Calculated properties

We ran r2SCAN on hexagonal delafossite ScCuO2 (+2% uniaxial strain parallel to [0001]) and found that its calculated Eg^dir is 2.532 eV. As measured, unstrained ScCuO2 (3-layer polytype, R-3m) has an optical gap of 3.88 eV (powder, UV-vis absorption spectra).
When LaMnSbO6 in P312 (-3% biaxial strain in the (10-10) plane) is calculated with PBEsol+SOC, the total magnetic moment per atom is 0.33 μ_B/atom.
We ran MACE-MPA-0 (machine-learned potential) on Cd3HgS2Te2 in P3m1 (+2% uniaxial strain along [0001]) and found that its cell volume per atom is 31.8 Å³/atom.
We ran vdW-DF on Cs2Ca2AsSb in P4mm and found that its enthalpy of formation is -1.05 eV/atom.
We ran PET-MAD-S 1.6 (machine-learned potential) on MoZr2N in Immm and found that its cell volume per atom is 16.4 Å³/atom.
We ran PBEsol on triiron aluminide (Fe3Al) in Fm-3m (+1% (001) biaxial strain) and found that its cell volume per atom is 11.4 Å³/atom.
We ran PBEsol on RbInBr3 in Imm2 (remark: doubtful) and found that its hole eff. mass (directional harmonic avg.) is 1.486 mₑ.
When RbGaIn2Cl6 in R3 is calculated with HSE06, the calculated band-gap energy is 3.96 eV.